{"compound": "MgCdSSe", "space_group": "P3m1", "system": "-1% biaxial strain in the (0001) plane", "method": "HSE06 hybrid DFT", "calculated lowest direct bandgap [eV]": 2.364}
{"compound": "Bi3Tl3Se2STe3", "space_group": "Cm", "method": "OFR2", "calculated lowest direct bandgap [eV]": 0.470}
{"compound": "Ga2BP3", "space_group": "P3m1", "system": "+2.4% uniaxial strain parallel to [0001]", "method": "HSE06 hybrid DFT", "calculated lowest direct bandgap [eV]": 1.796}
{"compound": "Sc2MgO4", "space_group": "Imma", "method": "DFT (PBEsol)", "calculated lowest direct bandgap [eV]": 4.283}
{"compound": "RhYTe", "space_group": "F-43m", "system": "(111)-plane biaxial strain: -0.8%", "method": "r²SCAN0", "calculated lowest direct bandgap [eV]": 1.750}
{"compound": "ScLuGe2O7", "space_group": "C2", "method": "r²SCANh", "calculated lowest direct bandgap [eV]": 5.685}
{"compound": "mercury selenide", "space_group": "P42/mnm", "system": "lattice fixed to that of HgS", "method": "HSE06 hybrid DFT", "calculated lowest direct bandgap [eV]": 0.185, "experiment": "unstrained HgSe (F-43m): band gap 0.0 eV (zero-gap material)"}
{"compound": "Pb2SrO2I2", "space_group": "C2/m", "method": "DFT-LDA", "calculated lowest direct bandgap [eV]": 2.440}
{"compound": "ordered Mg0.4Cd0.6S", "space_group": "R-3m", "system": "(10-10)-plane biaxial strain: -1%", "method": "TASK", "calculated lowest direct bandgap [eV]": 2.658}
{"compound": "cuprous aluminum tetrachloride", "space_group": "I-4", "method": "HSE06 hybrid DFT", "calculated lowest direct bandgap [eV]": 4.690, "experiment": "CuAlCl4 (P-42c): optical gap 4.3 eV (powder, diffuse reflectance edge)"}
{"compound": "YHOSe", "space_group": "P21/m", "method": "HSE06 hybrid DFT", "calculated lowest direct bandgap [eV]": 3.777}
{"compound": "Na3Ca3P2Sb", "space_group": "P-62m", "method": "HSE06 hybrid DFT", "calculated lowest direct bandgap [eV]": 1.325, "directionally averaged hole effective mass (harmonic mean) [m₀]": 0.406}